Simulation summary

[r2SCAN meta-GGA] KMnCrSe₂ (space group P3m1): largest atomic magnetic moment = 4.03 μ_B, μ_0M_s = 0.00 T, energetic preference for ferromagnetism over the lowest-lying alternative ordering = -392 meV per magnetic atom
[r2SCAN+U] Cr₂Ti₃Nb₂O₁₃ (space group P2/m): largest atomic magnetic moment = 2.81 μ_B, μ_0M_s = 0.00 T
[r2SCAN+U] PbFeVO5 (space group C2/c): largest atomic magnetic moment = 3.88 μ_B, μ_0M_s = 0.00 T, energetic preference for ferromagnetism over the lowest-lying alternative ordering = -123.7 meV per magnetic atom
[r2SCAN meta-GGA] Ni₂MnGe (space group I4/mmm): largest atomic magnetic moment = 3.66 μ_B, μ_0M_s = 1.17 T, magnitude of the spin polarization at the Fermi level = 6 %, energetic preference for ferromagnetism over the lowest-lying alternative ordering = 37 meV per magnetic atom
[r2SCAN meta-GGA] LuZr₂Si₂ (space group P4/mbm): largest atomic magnetic moment = 0.09 μ_B, μ_0M_s = 0.07 T, magnitude of the spin polarization at the Fermi level = 20 %, energetic preference for ferromagnetism over the lowest-lying alternative ordering = 1.9 meV per magnetic atom
[GGA-PBE] UCu2Si2 (space group I4/mmm): largest atomic magnetic moment = 2.07 μ_B, μ_0M_s = 0.00 T, magnitude of the spin polarization at the Fermi level = 0.0 %, energetic preference for ferromagnetism over the lowest-lying alternative ordering = -4 meV per magnetic atom; vs experimental value: ordered moment = 2 μB (for U, neutron powder diffraction), saturation moment per atom = 0.35 μB (single crystal, 2 K, magnetisation)
[r2SCAN meta-GGA] Mn₂Co₂Zn (space group R3̄m): largest atomic magnetic moment = 3.53 μ_B, μ_0M_s = 1.90 T, magnitude of the spin polarization at the Fermi level = 26 %, energetic preference for ferromagnetism over the lowest-lying alternative ordering = 10.5 meV per magnetic atom
[r2SCAN meta-GGA] Mg₂MnP₂ (space group Fdd2): largest atomic magnetic moment = 4.10 μ_B, μ_0M_s = 0.00 T, energetic preference for ferromagnetism over the lowest-lying alternative ordering = -116 meV per magnetic atom
[r2SCAN+U+rVV10] ilmenite-type NiMnO3 (space group R-3): largest atomic magnetic moment = 2.55 μ_B, μ_0M_s = 0.25 T, energetic preference for ferromagnetism over the lowest-lying alternative ordering = -65 meV per magnetic atom; vs experimental value: ordered moment = 2.2 μB (for Mn, neutron diffraction), saturation magnetisation = 0.126 T (ilmenite, 298 K)
[r2SCAN meta-GGA] KLi₂GdN₂ (space group P3̄m1): largest atomic magnetic moment = 6.92 μ_B, μ_0M_s = 0.96 T, energetic preference for ferromagnetism over the lowest-lying alternative ordering = 0.0 meV per magnetic atom
[r2SCAN+U] LiMnFeO₃ (space group Cc): largest atomic magnetic moment = 3.89 μ_B, μ_0M_s = 0.00 T, energetic preference for ferromagnetism over the lowest-lying alternative ordering = -218.3 meV per magnetic atom
[r2SCAN+U] Fe₉MoO₁₆ (space group P3m1): largest atomic magnetic moment = 3.89 μ_B, μ_0M_s = 0.57 T, energetic preference for ferromagnetism over the lowest-lying alternative ordering = -161.4 meV per magnetic atom
[r2SCAN meta-GGA] Ni₉Sn (space group Cmmm) (remark: the magnetic order is undecided): largest atomic magnetic moment = 0.86 μ_B, μ_0M_s = 0.48 T, magnitude of the spin polarization at the Fermi level = 65 %, energetic preference for ferromagnetism over the lowest-lying alternative ordering = 0.0 meV per magnetic atom
[r2SCAN meta-GGA] MnCoAs (space group P-62m): largest atomic magnetic moment = 3.67 μ_B, μ_0M_s = 1.27 T, magnitude of the spin polarization at the Fermi level = 5 %, energetic preference for ferromagnetism over the lowest-lying alternative ordering = 9 meV per magnetic atom
[r2SCAN meta-GGA] RbGdPt₄ (space group F4̄3m): largest atomic magnetic moment = 7.10 μ_B, μ_0M_s = 0.73 T, magnitude of the spin polarization at the Fermi level = 31 %, energetic preference for ferromagnetism over the lowest-lying alternative ordering = 15 meV per magnetic atom
[r2SCAN meta-GGA] AgRuO₃ (space group R3̄): largest atomic magnetic moment = 1.34 μ_B, μ_0M_s = 0.00 T, energetic preference for ferromagnetism over the lowest-lying alternative ordering = -132 meV per magnetic atom
[GGA-PBE] CsNbBr₃ (space group P6₃/mmc): largest atomic magnetic moment = 1.38 μ_B, μ_0M_s = 0.00 T, energetic preference for ferromagnetism over the lowest-lying alternative ordering = -163 meV per magnetic atom
[r2SCAN meta-GGA] Cr₂MnSi₆ (space group Fmmm): largest atomic magnetic moment = 1.00 μ_B, μ_0M_s = 0.00 T, magnitude of the spin polarization at the Fermi level = 0.0 %, energetic preference for ferromagnetism over the lowest-lying alternative ordering = -2 meV per magnetic atom
[r2SCAN+U] FeTcO₃ (space group P1̄): largest atomic magnetic moment = 3.35 μ_B, μ_0M_s = 0.00 T, energetic preference for ferromagnetism over the lowest-lying alternative ordering = -132.9 meV per magnetic atom
[GGA-PBE] LiMn₂FeF₈ (space group Immm): largest atomic magnetic moment = 4.00 μ_B, μ_0M_s = 0.40 T, energetic preference for ferromagnetism over the lowest-lying alternative ordering = -156.1 meV per magnetic atom
[r2SCAN meta-GGA] Pb4MnTe5 (space group P-3m1): largest atomic magnetic moment = 4.53 μ_B, μ_0M_s = 0.00 T, energetic preference for ferromagnetism over the lowest-lying alternative ordering = -18 meV per magnetic atom
[r2SCAN+rVV10] Fe2HfCl10 (space group C2/m): largest atomic magnetic moment = 3.96 μ_B, μ_0M_s = 0.00 T, energetic preference for ferromagnetism over the lowest-lying alternative ordering = -5 meV per magnetic atom
[r2SCAN+U] quadruple perovskite BiMn₇O₁₂ (space group Cm): largest atomic magnetic moment = 3.47 μ_B, μ_0M_s = 1.55 T, magnitude of the spin polarization at the Fermi level = 100 %, energetic preference for ferromagnetism over the lowest-lying alternative ordering = 18 meV per magnetic atom
[r2SCAN meta-GGA] EuOs₂ (space group Fd3̄m): largest atomic magnetic moment = 6.63 μ_B, μ_0M_s = 1.15 T, magnitude of the spin polarization at the Fermi level = 35 %